Simulation summary

- Na2KPS4 in I-42m, on the lattice of Na2TlPS4: SG4 static dielectric constant 9.1
- Cd2Zn4S5Se in R3m: vdW-DF-cx electron effective mass 0.14 electron masses
- γ-MgH2 in Pbcn, started as Pca21: DFT (r2SCAN) transverse speed of sound in a polycrystal 4.992 km/s, elastic Debye temperature 767.7 K
- Y3PSe2 in C2/m: DFT (PBEsol) volume 22.7 Å³ per atom
- ScAlN2 in P4/mmm: PBEsol on HSE06 bands+SOC (remark: doubtful: the result may have an error that comes from the set-up or the analysis) electron mobility at 300 K (mean over directions) 439.2 cm²/(V s), electron mobility at 300 K (in the basal plane) 627.5 cm²/(V s), electron mobility at 300 K (along c) 62.65 cm²/(V s), electron mobility at 300 K (in the strained plane, on average) 627.5 cm²/(V s), electron mobility at 300 K (normal to the strained plane) 62.65 cm²/(V s)
- cubic perovskite potassium magnesium trifluoride: DFT (r2SCAN) lowest optical phonon at the zone centre (negative if imaginary) 165.6 cm⁻¹, mean lattice thermal conductivity at 300 K 7.768 W/(m K), mean lattice thermal conductivity at 300 K with a single isotope of each element 7.840 W/(m K); vs measured: thermal conductivity = 10 W/(m K) (295 K)
- Li3BrICl in Cc, -1.5% biaxial strain in the (100) plane: PET-OMAD-S (machine-learned potential) energy relative to the unstrained cell 1.217 meV/atom, mean in-plane stress, positive in tension -0.536 GPa
- Cd3Zn2S4Se in R3m: DFT (PBEsol) bulk modulus 63 GPa